Calculated properties

cotunnite-type lead(II) fluoride, +1% biaxial strain parallel to (010) by DFT-r2SCAN -> average volume per atom 16.2 A^3/atom [observed: unstrained PbF2 (Pnma): volume 16.01 Å³/atom (diffraction)]
TiZr2HfO8 [Pm], +3% biaxial strain parallel to (001) by HSE03 -> theoretical band gap 4.53 eV